First-principles data

Compound & Space group & Case & Method & Remark & Result & lab value \\
\hline
hexagonal Ac1 Ca1 In1 & P6$_3$/mmc & (10$\bar{1}$0) surface & r²SCAN & - & vacuum work function 3.12 eV & - \\
tetragonal Ga2 N1 Sc4 & I4/mmm & - & r2SCAN+rVV10 & with most of the surface rearranged & elongation of the Wulff shape 1; equilibrium morphology flatness 1.52; fractional area of the dominant set of symmetry-equivalent faces on the Wulff polyhedron 35 %; average surface energy γ$_{avg}$ of the Wulff particle 1.40 J m-2; formation energy of a 5-nanometer particle -0.815 eV per atom; sphericity (Wulff construction) 0.91 & - \\
Ti5Al2Sn & I4/mmm & (100) surface & r²SCAN & - & specific surface energy 1.71 J m-2 & - \\
Lu$_2$CdS$_4$ thiospinel & - & neutral Cd vacancy (V$_{\mathrm{Cd}}$), μ_Cd at the Cd-rich limit & r²SCAN & - & energy of formation 4.30 eV & - \\
tetragonal pentamolybdenum trisilicide & I4/mcm & (301) surface & r²SCAN & - & vacuum work function 4.42 eV & - \\
IrGe2 & Fm-3m & - & r²SCAN & - & E$_f$ -0.21 eV per atom & - \\
hexagonal Ge3 La2 Zn6 & P$\bar{6}$2m & - & r²SCAN & - & E$_f$ -0.51 eV per atom & - \\
triclinic Ba4 N4 Ti1 & P$\bar{1}$ & - & HSE & - & calculated minimum direct band gap 1.69 eV; calculated E$_g$^SOC 1.67 eV & - \\
Zn2Te3O8 & C2/c & - & HSE & - & calculated electronic band gap 4.75 eV & band gap = 3.75 eV (single crystal, optical absorption) \\
CrC & Fm-3m & (100) surface & GGA-PBEsol & - & specific surface energy 1.18 J m-2 & - \\
tetragonal P1 Pb1 Pd5 & P4/mmm & - & r²SCAN & - & average volume per atom 16.1 Å³ per atom & - \\
monoclinic N2 O1 S3 & Cc & - & HSE & - & calculated electronic band gap 3.04 eV & - \\